DFT results

Crystal & Symmetry & System & Theory & Remark & Result & lab value \\
\hline
HfVS$_4$ (hafnium vanadium sulfide) & P$\bar{3}$m1 & -2.4% biaxial strain in the (0001) plane & rev-vdW-DF2 & doubtful & density of states within about 0.2 eV of the Fermi energy 0.277 states/eV per atom; spin polarisation in the vicinity of the Fermi level 40.58 %; largest local magnetic moment (spin contribution) 0.977 Bohr magnetons; ΔE vs. the undeformed cell 12.58 meV atom⁻¹ & - \\
RuCuCo intermetallic & Imm2 & - & GGA-PBE & - & density of states within about 0.2 eV of the Fermi energy 1.247 states/eV per atom; Fermi-surface average of v$_F$ 2.327 10⁵ m/s; spin polarisation in the vicinity of the Fermi level 13.77 %; largest local magnetic moment (spin contribution) 1.027 Bohr magnetons & - \\
TiMo$_7$ intermetallic & C2/m & -2% uniaxial strain along [001] & r2SCAN meta-GGA & - & density of states within about 0.2 eV of the Fermi energy 0.475 states/eV per atom; uniaxial normal stress (compression negative) -5.207 GPa & - \\
Hf4 S3 Se1 Te4 & - & two-dimensional crystal, +1% biaxial strain in its plane & GGA-PBEsol & doubtful & density of states within about 0.2 eV of the Fermi energy 0.165 states/eV per atom & - \\
Ta & Im-3m & - & DFT-LDA & - & density of states within about 0.2 eV of the Fermi energy 1.263 states/eV per atom; Fermi-surface average of v$_F$ 6.435 10⁵ m/s; Drude ħω_p (rms average over x, y and z) 9.504 eV; orientationally averaged ρλ figure of merit 3.986 10⁻¹⁶ Ω m² & plasma energy 7.2 eV (295 K, Drude fit) \\
rutile VO2 & P42/mnm & -2% uniaxial strain along [001] & DFT-LDA & - & density of states within about 0.2 eV of the Fermi energy 0.738 states/eV per atom; largest local magnetic moment (spin contribution) 0.000 Bohr magnetons & - \\
Ni$_3$In$_2$Sb$_2$ (nickel indium antimonide) & Cm & - & optB86b-vdW & - & density of states within about 0.2 eV of the Fermi energy 0.462 states/eV per atom & - \\
hcp scandium & - & +2.25% biaxial strain in the (10-10) plane & rVV10 & - & density of states within about 0.2 eV of the Fermi energy 2.163 states/eV per atom; Fermi-surface average of v$_F$ 2.144 10⁵ m/s & - \\
Ta2NbMoC4 & Cm & - & GGA-PBE & - & density of states within about 0.2 eV of the Fermi energy 0.297 states/eV per atom & - \\
MoNbN$_2$ (molybdenum niobium nitride) & P$\bar{6}$m2 & +2.25% shear strain between [0001] and [11-20] & GGA-PBEsol & - & density of states within about 0.2 eV of the Fermi energy 0.437 states/eV per atom; Fermi-surface average of v$_F$ 4.036 10⁵ m/s; ΔE vs. the undeformed cell 1.659 meV atom⁻¹; shearing stress (τ) 2.461 GPa & - \\
Ta$_2$MoVC$_4$ (tantalum molybdenum vanadium carbide) & C2/m & +1% biaxial strain in the (001) plane & PW91 & - & density of states within about 0.2 eV of the Fermi energy 0.406 states/eV per atom & - \\
W$_2$Nb$_3$ intermetallic & Fmmm & - & r2SCAN meta-GGA & - & density of states within about 0.2 eV of the Fermi energy 0.749 states/eV per atom & - \\
Fe$_3$Ni$_2$ intermetallic & C2/m & -0.75% uniaxial strain along [001] & GGA-PBEsol & - & density of states within about 0.2 eV of the Fermi energy 1.105 states/eV per atom; spin polarisation in the vicinity of the Fermi level -43.65 %; largest local magnetic moment (spin contribution) 2.495 Bohr magnetons; ΔE vs. the undeformed cell 0.825 meV atom⁻¹; uniaxial normal stress (compression negative) -2.633 GPa & unstrained Fe0.6Ni0.4 (alloy, Fm-3m): ordered moment 2.44 μB (polycrystal, for Fe, 298 K, disordered, neutron scattering) \\
HfWS2Se2 & - & sheet & WC & - & density of states within about 0.2 eV of the Fermi energy 0.522 states/eV per atom & - \\
GaAlAs$_2$ (gallium aluminum arsenide) & P$\bar{3}$m1 & - & LDA+SOC & - & density of states within about 0.2 eV of the Fermi energy 0.378 states/eV per atom; Fermi-surface average of v$_F$ 7.083 10⁵ m/s & - \\
CaLa$_2$BiO$_6$ (calcium lanthanum bismuth oxide) & R$\bar{3}$ & - & GGA-PBEsol & - & density of states within about 0.2 eV of the Fermi energy 0.495 states/eV per atom & - \\
W$_2$Co$_2$CuAl$_3$ intermetallic & Pmmm & -0.75% biaxial strain in the (100) plane & vdW-DF-cx & - & density of states within about 0.2 eV of the Fermi energy 0.756 states/eV per atom & - \\
WTiCN & R3m & - & revPBE & - & density of states within about 0.2 eV of the Fermi energy 0.345 states/eV per atom; Fermi-surface average of v$_F$ 6.103 10⁵ m/s & - \\
MoVTe4 & P-6m2 & - & rev-vdW-DF2 & - & density of states within about 0.2 eV of the Fermi energy 0.301 states/eV per atom; spin polarisation in the vicinity of the Fermi level -24.98 %; largest local magnetic moment (spin contribution) 0.858 Bohr magnetons & - \\
Pd$_2$AuAgZn$_2$ intermetallic & P$\bar{6}$m2 & on the lattice of Li2AuAgZn2 & GGA-PBE & - & density of states within about 0.2 eV of the Fermi energy 0.334 states/eV per atom & - \\
HfZrC$_2$ (hafnium zirconium carbide) & R$\bar{3}$m & - & GGA-PBEsol & - & density of states within about 0.2 eV of the Fermi energy 0.151 states/eV per atom; Fermi-surface average of v$_F$ 5.916 10⁵ m/s & - \\
ScRuGe (scandium ruthenium germanide) & P$\bar{6}$2m & -3.6% biaxial strain in the (0001) plane, other dimensions held & r2SCAN meta-GGA & - & density of states within about 0.2 eV of the Fermi energy 0.285 states/eV per atom; ΔE vs. the undeformed cell 58.44 meV atom⁻¹; ⟨σ$_∥$⟩ (tension positive) -17.24 GPa & - \\
TaZrS$_4$ (tantalum zirconium sulfide) & P2/m & on the lattice of TaPtS4 & DFT-LDA & - & density of states within about 0.2 eV of the Fermi energy 0.372 states/eV per atom & - \\
K$_2$ZrWO$_6$ (potassium zirconium tungsten oxide) & P4/mmm & +4.5% shear strain between [110] and [001] & GGA-PBEsol & - & density of states within about 0.2 eV of the Fermi energy 0.097 states/eV per atom; ΔE vs. the undeformed cell 6.328 meV atom⁻¹; shearing stress (τ) 3.408 GPa & - \\
Sr$_3$Hf$_3$In$_2$C$_2$ (strontium hafnium indium carbide) & P$\bar{4}$m2 & - & DFT-LDA & - & density of states within about 0.2 eV of the Fermi energy 0.352 states/eV per atom & - \\
CoPd intermetallic & Pm$\bar{3}$m & on the lattice of CoFe & GGA-PBEsol & - & density of states within about 0.2 eV of the Fermi energy 1.447 states/eV per atom; elastic modulus C$_{11}$ 325.8 GPa; elastic modulus C$_{12}$ 469.5 GPa; elastic modulus C$_{44}$ 227.9 GPa; largest local magnetic moment (spin contribution) 1.847 Bohr magnetons & unstrained CoPd (phase not stated): ordered moment 2 μB (for Co, neutron diffraction) \\
NbWS$_4$ (niobium tungsten sulfide) & - & two-dimensional crystal, +3% biaxial strain in its plane & r2SCAN meta-GGA & - & density of states within about 0.2 eV of the Fermi energy 0.354 states/eV per atom; ΔE vs. the undeformed cell 27.72 meV atom⁻¹; average in-plane stress σ$_{2D}$ (+ tensile, − compressive) 4.546 N/m & - \\
NbCo2Ni & P4/mmm & - & GGA-PBE & - & density of states within about 0.2 eV of the Fermi energy 1.329 states/eV per atom; Fermi-surface average of v$_F$ 2.465 10⁵ m/s; spin polarisation in the vicinity of the Fermi level -51.07 %; largest local magnetic moment (spin contribution) 1.402 Bohr magnetons & - \\
L12 Pd3Au & Pm-3m & - & GGA-PBEsol & - & density of states within about 0.2 eV of the Fermi energy 1.274 states/eV per atom & - \\
LaHg5 & P6/mmm & - & r2SCAN meta-GGA & - & density of states within about 0.2 eV of the Fermi energy 0.418 states/eV per atom & - \\
AgCu2Sn & P-6m2 & +1.6% biaxial strain in the (0001) plane & WC & - & density of states within about 0.2 eV of the Fermi energy 0.414 states/eV per atom; Fermi-surface average of v$_F$ 9.283 10⁵ m/s & - \\
L21 MnCo$_2$Si & - & - & DFT-LDA & - & density of states within about 0.2 eV of the Fermi energy 0.359 states/eV per atom; Fermi-surface average of v$_F$ 4.499 10⁵ m/s; spin polarisation in the vicinity of the Fermi level 66.52 %; largest local magnetic moment (spin contribution) 2.800 Bohr magnetons & ordered moment 3.57 μB (Heusler, for Mn) \\